Simulation summary

We ran DFT (r2SCAN) on monoclinic Sr2InTaO6 (C2/m) and found that its cell volume per atom is 14 A^3/atom. Experiment gives it a volume of 13.61 Å³/atom (diffraction).
When beta-gallium(III) nitride (pressure: 12 GPa) is calculated with HSEsol, the cell volume per atom is 11 A^3/atom. In the lab, GaN (P63mc) at ambient pressure shows a volume of 11.52 Å³/atom (diffraction).
We ran r²SCAN+rVV10 on rhombohedral Ba2AgGa (R3m) and found that its cell volume per atom is 41 A^3/atom.
We ran r²SCAN+D3(BJ)-ATM+SOC on trigonal MgYIr2Ga2 (P-3m1) (+1% (0001) biaxial strain) and found that its cell volume per atom is 18 A^3/atom.